Computed values

Task: estimate the PBEsol result for gold (space group R-3m).
Answer: phonon contribution to the basal-plane electrical resistivity at room temperature 2.832 uOhm cm, phonon-induced electrical resistivity in the c direction at room temperature 3.001 uOhm cm, electron-phonon mass enhancement parameter λ 0.196 and electron MFP at room temperature 30.74 nm
When Au (Fm-3m) is measured, the resistivity is 2.4 μΩ cm (300 K) and the electron–phonon coupling constant is 0.13 (femtosecond pump-probe reflectivity). When Au (fcc, Fm-3m) is measured, the resistivity is 2.4 μΩ cm (293 K).

Task: estimate the PBEsol result for alpha-lithium boron nitride (at p = 15 GPa).
Answer: cell parameter a 4.491 angstrom, c lattice constant 4.672 angstrom, D_calc 2.102 g/cm3, mean nearest-neighbor separation 1.635 angstrom, shortest bond length from B to its first coordination sphere 1.328 angstrom and longest B bond length in the first coordination shell 1.328 angstrom
Experiment gives Li3BN2 (P42/mnm) at ambient pressure a = 4.644, c = 5.259 Å (single crystal, 295 K, single-crystal X-ray diffraction). Experiment gives Li3BN2 (α, tetragonal, P42212) at ambient pressure a density of 1.75 g/cm³ (experimental density).

Task: estimate the PBEsol result for W2Ti2Ge3Si5 (space group P4mm).
Answer: bulk modulus B_0 174 GPa

Q: What does r²SCAN give for Cs2Be2PAs (space group P-6m2)?
A: The D_calc is 4.237 g/cm3, the mean nearest-neighbor separation is 2.712 angstrom, the cell parameter a is 3.854 angstrom, the c lattice constant is 11.88 angstrom and the average distance from the Cs site to its 12 nearest neighbors is 3.710 angstrom.